Formula & Symmetry & Functional & E$_{g}$ (QSGW with vertex corrections) [eV] & Minimum direct band gap from QSGW with vertex corrections [eV] & measured \\
\hline
In2Se5 & C2/m & QSGW with the vertex & 1.70 & 2.02 & - \\
LiLaSe2 & R-3m & QSGW with the vertex & 2.93 & 3.75 & - \\
Sb$_{2}$TeSe$_{2}$ & R$\bar{3}$m, rhombohedral & QSGW with the vertex & 0.86 & 0.86 & - \\
LaScSe$_{3}$ & Pnma, orthorhombic & QSGW with the vertex & 0.98 & 0.98 & - \\
Cd$_{4}$BeTe$_{5}$ & I$\bar{4}$, tetragonal & QSGW with the vertex & 2.37 & 2.37 & - \\
K2ZnSe2 & Ibam & QSGW with the vertex & 4.39 & 4.39 & band gap 3.4 eV (powder, diffuse reflectance) \\
K3SbSeS3 & R3c & QSGW with the vertex & 4.39 & 4.39 & - \\
alpha-GeSe & Pnma & QSGW with the vertex & 1.67 & 1.67 & band gap 1.0 eV (single crystal, optical absorption), smallest direct gap 1.15 eV (single crystal, room-temperature absorption) \\
NaInO$_{2}$ & R$\bar{3}$m, rhombohedral & QSGW with the vertex & 5.06 & 5.14 & band gap 3.9 eV (rhombohedral delafossite, powder, diffuse reflectance spectroscopy), band gap 3.9 eV (powder) \\
AlGeO$_{3}$ & P$\bar{3}$1m, trigonal & QSGW with the vertex & 7.08 & 7.08 & - \\
cubic In$_{2}$O$_{3}$ & - & QSGW with the vertex & 3.89 & 3.89 & band gap 2.8 eV (cubic) \\
AgMg$_{2}$AlTe$_{4}$ & I$\bar{4}$2m, tetragonal & QSGW with the vertex & 3.33 & 3.33 & - \\
marcasite-type RuAs$_{2}$ & Pnnm, orthorhombic & QSGW with the vertex & 0.80 & 1.19 & optical gap 0.8 eV (300 K, direct, approximate) \\
ordered Mg$_{0.6}$Cd$_{0.4}$Se & I$\bar{4}$m2, tetragonal & QSGW with the vertex & 3.28 & 3.28 & - \\
InSiS$_{3}$ & P$\bar{3}$1m, trigonal & QSGW with the vertex & 2.51 & 3.38 & - \\
Zn$_{3}$BeS$_{4}$ & I$\bar{4}$2m, tetragonal & QSGW with the vertex & 4.59 & 4.59 & - \\